[GGA-PBE] Ba2ZrSnO6 (P4/mmm): unit-cell parameter a = 4.215 Å, unit-cell edge length c = 8.359 Å, crystal density = 6.491 g/cm³, ⟨dNN⟩ = 2.265 Å
[r²SCAN] WGeSi (Ibam), +2.4% [010] uniaxial strain: unit-cell parameter a = 7.960 Å, b-axis length = 9.490 Å, unit-cell edge length c = 4.608 Å, crystal density = 10.86 g/cm³, ⟨dNN⟩ = 2.609 Å, shortest center-to-vertex distance in the Si coordination polyhedron = 2.609 Å
[PET-MAD-S 1.6 (machine-learned potential)] HfZr4CN4 (R3m): softest optical mode frequency at q = 0 (negative if unstable) = 86.72 cm⁻¹
[GGA-PBE] zinc-blende CuO: cell volume per atom = 11.8 Å^3/atom; vs lab value: CuO (C2/c): volume 10.13 Å³/atom (diffraction)
[revPBE] B2 RhAl (Pm-3m): electronic density of states near the Fermi level (within about 0.2 eV) = 0.294 states/eV per atom, average vF = 5.415 10⁵ m/s, arithmetic mean of the Voigt and Reuss shear moduli = 88.72 GPa, aggregate Young's modulus Y (VRH) = 230.1 GPa, C11 = 279.4 GPa, C12 = 143.0 GPa
[RPBE] Rb2AgSbO4 (P21/m): calculated band gap = 1.30 eV
[GGA-PBE] MgO, sheet: ionization potential = 5.21 eV
[r²SCAN+D3(BJ)] ordered MoS1.5Te0.5 (P3m1): unit-cell parameter a = 3.254 Å, unit-cell edge length c = 12.75 Å, crystal density = 5.902 g/cm³, ⟨dNN⟩ = 2.460 Å, shortest center-to-vertex distance in the Mo coordination polyhedron = 2.401 Å, longest center-to-vertex distance in the Mo coordination polyhedron = 2.696 Å
[PBE0@PBE] ordered Zr0.25Hf0.75O2 (Cmmm): calculated band gap = 6.41 eV
[GGA-PBE] HfTe5, two-dimensional (2D) nanosheet, in-plane εxx = εyy = +1.5%: E(ε) − E(0) = 3.675 meV per atom, mean normal membrane stress (tension positive) = 0.969 N/m
[GGA-PBE] AlN, -0.8% (10-10) biaxial strain: hole eff. mass (directional harmonic avg.) = 0.656 m₀, E(ε) − E(0) = 1.723 meV per atom, half-trace of the in-plane stress tensor (compression negative) = -3.188 GPa
[GGA-PBE] ordered YSc1.5Ga0.5N3 (C2/m): mean distance d_avg of the 6 nearest atoms from the Ga site = 2.298 Å
[PET-OMAD-S (machine-learned potential)] ordered CdSe0.8Te0.2 (Imm2): B0 = 48 GPa
[GGA-PBE] wurtzite CuI, +3% [0001] uniaxial strain, lateral dimensions fixed (remark: doubtful): ⟨ε∞⟩ = 6.154, zero-frequency electronic refractive index (directional average) = 2.481; vs lab value: unstrained CuI (phase not stated): refractive index 2.346 (at 589 nm, cubic form); unstrained CuI (zincblende, F-43m): electronic permittivity 5.5
[PBE+D3(BJ)] ordered In0.5Ga0.5S (P63mc), +3% (0001) biaxial strain: electron effective mass m* = 0.12 m₀
[PET-MAD-S 1.6 (machine-learned potential)] GeTaCSn (P3m1), at 6 GPa: cell volume per atom = 18.4 Å^3/atom
[GGA-PBEsol] W: crystal density = 19.44 g/cm³, ⟨dNN⟩ = 2.732 Å, unit-cell parameter a = 3.155 Å, mean distance d_avg of the 8 nearest atoms from the W site = 2.732 Å; vs lab value: density 19.3 g/cm³ (bulk), a = 3.15 Å (bcc, 298 K)
[GGA-PBEsol] CdGeAs4C2 (P-6m2): crystal density = 6.422 g/cm³, ⟨dNN⟩ = 2.437 Å, unit-cell parameter a = 3.032 Å, unit-cell edge length c = 16.52 Å, mean distance d_avg of the 3 nearest atoms from the C site = 1.958 Å
[PW91] delta-Al3Ni2 (P-3m1): electronic density of states near the Fermi level (within about 0.2 eV) = 0.265 states/eV per atom
[HSE] MgNiTi2O6 (R3), +1% (0001) biaxial strain: calculated band gap = 4.38 eV
[GGA-PBEsol] CrCl2 (Pnn2), -2.4% (001) biaxial strain: hole eff. mass (directional harmonic avg.) = 4.380 m₀, largest single-site spin moment (m_max) = 3.237 Bohr magnetons, E(ε) − E(0) = 2.258 meV per atom, half-trace of the in-plane stress tensor (compression negative) = -0.774 GPa; vs lab value: unstrained CrCl2 (Pnnm): ordered moment 3.68 μB (for Cr, 4.2 K)
[MS2] MnAs (P63/mmc), input structure in space group P63/mmc (remark: doubtful: it includes the strain energy of another functional's geometry): formation energy = -0.33 eV/atom; vs lab value: formation enthalpy -56.91 kJ/mol, or -0.2949 eV/atom (powder)
[PBE+D3(BJ)] NiPS3 (C2/m), -0.5% [100] uniaxial strain: calculated lowest direct bandgap = 0.728 eV; vs lab value: unstrained NiPS3 (C2/m): band gap 1.6 eV
[MACE-MPA-0 (machine-learned potential)] ZrHf3Si4 (Pmm2): cell volume per atom = 17.9 Å^3/atom
[LAK] NaCdBO3 (C2/c), cell parameters taken from NaMgBO3: electron effective mass m* = 0.46 m₀
[GGA-PBE] ordered Ge0.75Si0.25O2 (C2/m): hole eff. mass (directional harmonic avg.) = 1.285 m₀
[GFN1-xTB (tight binding)] rock-salt PbSe (Fm-3m): longitudinal sound velocity vl (polycrystalline) = 4.208 km s⁻¹, speed of sound (shear waves, polycrystal) = 2.309 km s⁻¹, θD from the mean sound velocity = 258.8 K; vs lab value: longitudinal speed of sound 3220 m/s (NaCl type), transverse speed of sound 1760 m/s (NaCl type), Debye temperature 144 K
[GGA-PBE] ordered Zr0.5Ti0.5Si (Pmm2): unit-cell parameter a = 3.781 Å, b-axis length = 3.873 Å, unit-cell edge length c = 4.486 Å, crystal density = 4.936 g/cm³, ⟨dNN⟩ = 2.708 Å
[SevenNet-0 (machine-learned potential)] Ti5SnAs6 (C2/m): softest optical mode frequency at q = 0 (negative if unstable) = 21.71 cm⁻¹
[GGA-PBEsol] PbCdTe2 (Pmn21) (remark: without LO-TO splitting): top zone-centre optical mode = 120 cm⁻¹
[LDA] Ag6InSn (P4/mmm): B0 = 116 GPa
[GGA-PBE] GeSi3C3Sn (P3m1): electronic density of states near the Fermi level (within about 0.2 eV) = 0.145 states/eV per atom